Formula, Space group, Case, Theory, Remark, Result, experimental value
AlB3N4, "Imm2, orthorhombic", at 6 GPa, rev-vdW-DF2, -, CBM effective mass 1.56 m0, -
ScGaAl2N4, "P4mm, tetragonal", -2% uniaxial strain along [100], DFT (PBE), -, mean atomic volume 9.6 Å³/atom, -
PbSi7C8, "R3m, rhombohedral", -, DFT (PBEsol), -, a-axis lattice constant 3.151 angstrom; unit-cell edge length c 62.37 angstrom; density ρ 4.645 g cm⁻³; avg. NN distance r_NN 1.896 angstrom; distance from lead to the closest atom in its first coordination shell 2.113 angstrom; longest center-to-vertex distance in the Pb coordination polyhedron 2.279 angstrom, -
Cu3Au-type PtNi3, -, at 6 GPa, DFT (PBE), -, density of states N(E) averaged over approximately E_F ± 0.2 eV 1.608 states/eV per atom; mean carrier speed at the Fermi energy 2.546 10⁵ m/s; DOS spin polarization near E_F -64.39 %; largest local spin magnetic moment μ_spin 0.700 μ_B; direction-averaged Drude plasma frequency 6.533 eV; directionally averaged resistivity–mean free path product 4.725 10⁻¹⁶ Ω m², -
V2Al, "P4_2/mnm, tetragonal", -1.2% biaxial strain in the (001) plane, DFT (PBE), -, calculated bandgap energy 0.00 eV, -
PbHg3Se2Te2, "Cm, monoclinic", -, PBE+D3(BJ), doubtful: the gap is so narrow that the bands may be inverted, hole eff. mass (directional harmonic avg.) 0.648 m0, -
Mg2Cd4ZnS7, "R-3m, rhombohedral", -1% biaxial strain in the (0001) plane, PET-OMAD-S (machine-learned potential), -, mean atomic volume 18.3 Å³/atom, -
WS2, "P6_3/mmc, hexagonal", +1.2% biaxial strain in the (0001) plane, GFN1-xTB (tight binding), -, mean atomic volume 17.4 Å³/atom, unstrained WS2 (P63/mmc): volume 17.68 Å³/atom (diffraction)